Calculated properties

Dy₂CoSi₂ in C2/m was studied in r2SCAN meta-GGA, where its E_form equals -0.78 eV per atom.

LiAlTeSe in Cc was studied in HSE06+D3, where its E_form equals -1.01 eV per atom.

La₂AgP₂O in C2/m was studied in r2SCAN meta-GGA, where its E_form equals -1.89 eV per atom.

KRh₄As₁₂ in Im3̄ was studied in r²SCAN+rVV10, where its E_form equals -0.53 eV per atom.

Nb16V15TeO80 in Cm was studied in r2SCAN meta-GGA, where its E_form equals -2.65 eV per atom.

half-Heusler YNiBi in F-43m was studied in r2SCAN meta-GGA, where its E_form equals -0.76 eV per atom.

Within r2SCAN meta-GGA, BaMg2N2 in P-3m1 (no spin) is found to have an E_form of -0.75 eV per atom.

aurivilliusite (Hg₂OI) was studied in r2SCAN meta-GGA, where its E_form equals -0.36 eV per atom.

Within r2SCAN meta-GGA, MgPt15 in Im-3m (no spin) is found to have an E_form of -0.15 eV per atom.

YbAu₂In₄ in P2₁/m was studied in r²SCAN+rVV10, where its E_form equals -0.49 eV per atom.

Ti₂Fe₃Si in P6₃/mmc was studied in r2SCAN meta-GGA, where its E_form equals -0.49 eV per atom. As measured, Ti2Fe3Si (alloy, P63/mmc) has a formation enthalpy of -335.4 kJ/mol, or -0.5794 eV/atom (isoperibolic calorimetry).

Ag2HgI2 in R-3m was studied in optB86b-vdW, where its E_form equals -0.06 eV per atom.